cubic Fe4YBaO7
functional: r2SCAN meta-GGA
volume: 14 Å³/atom

PtK4Te4 in Pmmm
functional: optB86b-vdW
volume: 34 Å³/atom

PdRb2O2 in Immm
functional: GGA-PBEsol
volume: 17 Å³/atom

PtK2H3 in Cmmm
functional: r2SCAN meta-GGA
volume: 20 Å³/atom

CuLiTe in P63mc
functional: r²SCAN+rVV10
volume: 19 Å³/atom

Y2LaGe6 in Imma
functional: r2SCAN meta-GGA
volume: 22 Å³/atom

NiCo9H2 in P4/m
functional: r2SCAN meta-GGA
volume: 9 Å³/atom

BeH3PO3 in I212121
functional: GGA-PBE
volume: 14 Å³/atom

AlZnBaF7 in I4mm
functional: r²SCAN+rVV10
volume: 12 Å³/atom

IrAgIn4 in I4/mcm
functional: r2SCAN meta-GGA
volume: 21 Å³/atom

Ba3Zn2As4 in C2/m
functional: GGA-PBE
volume: 29 Å³/atom
measured: volume = 28.08 Å³/atom (296 K, diffraction)

MnLiP in Pnma
functional: r²SCAN+rVV10
volume: 14 Å³/atom

FeMnSiN3 in Cc
functional: r2SCAN meta-GGA
volume: 11 Å³/atom

FeHfH3 in Cmcm
functional: r2SCAN meta-GGA
volume: 8 Å³/atom

Zr2ZnGa7 in Pmmm
functional: GGA-PBE
volume: 18 Å³/atom

Th2ZrS6 in P-62m
functional: r2SCAN meta-GGA
volume: 21 Å³/atom

vaterite-type YBO3 in C2/c
functional: r2SCAN meta-GGA
volume: 11 Å³/atom
measured: YBO3 (Cmcm): volume = 10.89 Å³/atom (diffraction)

CrHfGe in I4/mmm, no spin
functional: r2SCAN meta-GGA
volume: 16 Å³/atom

Si2N3H3F2 in Fdd2
functional: r2SCAN meta-GGA
volume: 11 Å³/atom

Fe3Li2O5 in P1
functional: PBE+U
volume: 10 Å³/atom

Cr3FeMn4F20 in P-1
functional: HSE06 hybrid DFT
volume: 13 Å³/atom

CrCl2 in P4/mbm
functional: r2SCAN meta-GGA
volume: 29 Å³/atom
measured: CrCl2 (Pnnm): volume = 23.00 Å³/atom (diffraction)

TaNiSr4O8 in P4/nmm
functional: r²SCAN+U
volume: 14 Å³/atom

LiCsSiP2 in I-4m2
functional: r²SCAN+rVV10
volume: 22 Å³/atom